Ge3 Ni12 Ta1 in P4/mmm, tetragonal by PBEsol -> volume 11.2 Å³ per atom
C1 Pb2 Zr2 in P-3m1, trigonal by r2SCAN -> volume 22.7 Å³ per atom
Zr3AuGa in Pmn21 by r2SCAN -> volume 20.4 Å³ per atom
Mg7H12F2 in P21/c by r2SCAN -> volume 10.2 Å³ per atom
Al1 La1 O6 Te1 in P-31c, trigonal by HSE06 -> volume 12.9 Å³ per atom
Cu3 S2 in R-3m, rhombohedral by r2SCAN -> volume 15.6 Å³ per atom
K2AuBi in Cmcm by r2SCAN -> volume 35.5 Å³ per atom
Ba1 Cu2 Se4 Sn1 in P3_121, trigonal by r²SCAN+rVV10 -> volume 26.1 Å³ per atom [expt.: Ba1 Cu2 Se4 Sn1 (Ama2): volume 26.37 Å³/atom (298 K, diffraction)]
Mg3Se2I2 in R-3m by r2SCAN -> volume 26.7 Å³ per atom
K2 O7 Sn1 Zr2 in Pnma, orthorhombic by r2SCAN -> volume 14.5 Å³ per atom
Ba1 O6 Ta2 in P6_3/mcm, hexagonal by r2SCAN -> volume 15.6 Å³ per atom
Bi2 Ca1 O4 in I4/mmm, tetragonal by r²SCAN+rVV10 -> volume 16.5 Å³ per atom
Ba1 F4 Sn1 in P4/nmm, tetragonal by r²SCAN+U -> volume 17.4 Å³ per atom
Br1 Sb1 Se1 in P321, trigonal by r²SCAN+D4 -> volume 31.8 Å³ per atom
Sr2O(O2) in I41/amd by HSE06 -> volume 15.3 Å³ per atom
B6 Ba2 O6 S6 Sn1 in R-3, rhombohedral by r2SCAN -> volume 20.4 Å³ per atom
As1 La1 S1 in P4mm, tetragonal by r²SCAN+rVV10 -> volume 23.8 Å³ per atom
ZrO2 in P-62m by r2SCAN -> volume 10.0 Å³ per atom [expt.: ZrO2 (P21/c): volume 11.70 Å³/atom (diffraction)]
Li6CdGe3Te2Se4S4 in Pc by r2SCAN -> volume 24.1 Å³ per atom
Ni3 O6 Te1 in Ia-3, cubic by r2SCAN -> volume 10.7 Å³ per atom [expt.: Ni3 O6 Te1 (R3): volume 10.37 Å³/atom (292 K, diffraction)]
In2 Ni3 Se1 in R-3m, rhombohedral by r2SCAN -> volume 18.7 Å³ per atom
As1 Bi3 O6 in C2/m, monoclinic by r2SCAN -> volume 16.4 Å³ per atom
Mg1 O2 V1 in R-3m, rhombohedral by r²SCAN+U+rVV10 -> volume 9.6 Å³ per atom
N4 Ti1 Zn2 Zr1 in P1, triclinic by HSEsol -> volume 11.2 Å³ per atom
K2SrNi4Ge4 in I4/mmm by r²SCAN+rVV10 -> volume 20.6 Å³ per atom
Mg9 Sb2 Te6 in P-3m1, trigonal by r²SCAN+rVV10 -> volume 26.1 Å³ per atom
C15 HfCo2 by r2SCAN -> volume 13.6 Å³ per atom [expt.: volume 13.68 Å³/atom (diffraction)]
Al1 Be1 Cu1 O4 in Pnma, orthorhombic by r²SCAN+U -> volume 8.5 Å³ per atom
ScAlAs2 in I-42d by HSE06+D3 -> volume 24.5 Å³ per atom
Cr1 Na1 O12 V4 in P-1, triclinic by r²SCAN+U -> volume 11.3 Å³ per atom
Ba1 Ge1 Ir1 O1 in P4/nmm, tetragonal by r²SCAN+rVV10 -> volume 18.8 Å³ per atom
NpTe3 in P21/m by r²SCAN+rVV10 -> volume 33.7 Å³ per atom